{"compound": "HoPtIn", "space_group": "P-62m", "method": "PBEsol", "volume [Å³/atom]": 20.8}
{"compound": "Cu2ZnSiS4", "space_group": "Pmn21, #31", "method": "r2SCANh", "volume [Å³/atom]": 18.0, "measured": "volume 18.26 Å³/atom (296 K, diffraction)"}
{"compound": "Sr4BiOsV6O22", "space_group": "P1, #1", "method": "r²SCAN", "volume [Å³/atom]": 13.8}
{"compound": "Na2SnSe3", "space_group": "P21/c, #14", "method": "r2SCAN+rVV10", "volume [Å³/atom]": 27.3}
{"compound": "Zn16Hf7ZrO32", "space_group": "C2/m, #12", "method": "r2SCANh", "volume [Å³/atom]": 12.7}
{"compound": "Co23Rh24AuAs24", "space_group": "Pm, #6", "method": "r²SCAN", "volume [Å³/atom]": 13.1}
{"compound": "PdZn3", "space_group": "I4/mmm", "method": "r²SCAN", "volume [Å³/atom]": 13.9}
{"compound": "Pm15AsSe8O48", "space_group": "P1, #1", "method": "r²SCAN", "volume [Å³/atom]": 13.0}
{"compound": "Y2CoSn6", "space_group": "Cmmm, #65", "method": "r²SCAN", "volume [Å³/atom]": 24.1}
{"compound": "NdAg2Zn3", "space_group": "P6/mmm", "method": "r²SCAN", "volume [Å³/atom]": 18.6}
{"compound": "NaZr2Cl6F2", "space_group": "Immm", "method": "r2SCAN+rVV10", "volume [Å³/atom]": 23.4}
{"compound": "GaNbO4", "space_group": "C2/m, #12", "method": "r²SCAN", "volume [Å³/atom]": 12.4, "measured": "GaNbO4 (C2): volume 12.59 Å³/atom (diffraction)"}
{"compound": "fluorite-type AuAl2", "method": "r²SCAN", "volume [Å³/atom]": 18.1, "measured": "volume 18.00 Å³/atom (diffraction)"}
{"compound": "MgC2S2O6F6", "space_group": "R-3, #148", "method": "r2SCAN+rVV10", "volume [Å³/atom]": 12.6}
{"compound": "BaCu", "space_group": "R-3m", "method": "r2SCAN+rVV10", "volume [Å³/atom]": 34.8}
{"compound": "NbO(AsO4)", "space_group": "P4/n, #85", "method": "r2SCAN+rVV10", "volume [Å³/atom]": 12.3}